perovskite europium(II) titanate (#221) by HSEsol (remark: of the electrons alone, at long wavelengths) -> RI 2.74, optical anisotropy Δn 0.000
Mn2SiO4 (Pnma) by r2SCAN+D4 -> spin moment at the Mn site 4.20 Bohr magnetons; vs experimental value: ordered moment 5 μB (orthorhombic, for Mn, 4.2 K)
arsenous iodide (AsI₃) (#148), lattice parameters and atomic positions from r2SCAN+rVV10 by HSE06 hybrid DFT -> computed band-gap energy 2.83 eV; vs experimental value: band gap 2.54 eV (single crystal, linear extrapolation to 0 K)
3R-zirconium(II) chloride by r2SCAN0 -> cell volume per atom 22.4 A^3/atom; vs experimental value: volume 21.33 Å³/atom (diffraction)